Computed values

DFT (r2SCAN) predicts that As_Si (next to 2 Co and 2 Ni) in triclinic Co3NiSi8 (space group P-1) (1 of 24 replaced) has an electronic density of states near the Fermi level (within about 0.4 eV) of 0.227 states/eV per atom.
hybrid DFT (HSE06) predicts that monoclinic ZrTiO4 (space group P2/c) has a calculated band-gap energy of 4.41 eV. Experimentally, ZrTiO4 (alloy, Pbcn) has a band gap of 3.65 eV (diffuse reflectance at room temperature).
DFT-PBEsol gives the (10-10) surface of PtFe (space group R-3m) (6.3 Å film) an electronic density of states near the Fermi level (within about 0.2 eV) of 1.001 states/eV per atom, a spin polarization near E_F of -60.15 % and a largest single-site spin moment (m_max) of 3.058 μ_B.
DFT (r2SCAN) predicts that the (010) surface of TaVO5 (space group P21/m) (5.6 Å film) has a valence band maximum below the vacuum level of 7.24 eV.